Simulation summary

| compound | symmetry | case | theory | remark | result | expt. |
|---|---|---|---|---|---|---|
| ordered Mg0.75Hg0.25Se | #215 | - | HSE03 | doubtful: it includes the strain energy of another functional's geometry | energy of mixing from MgSe and HgSe in the F-43m structure 4.609 meV/atom | - |
| CaLaS2 | P4/mmm | - | HSE12s | - | calculated band gap 0.00 eV | - |
| B2NP | #115 | -2% axial strain in the [001] direction | HSE03 | - | calculated smallest direct gap 1.070 eV | - |
| ordered PbS0.5Se0.5 | #115 | - | DFT-r2SCAN | - | calculated band gap 0.80 eV | PbS0.5Se0.5 (alloy, Fm-3m): band gap 0.33 eV (300 K) |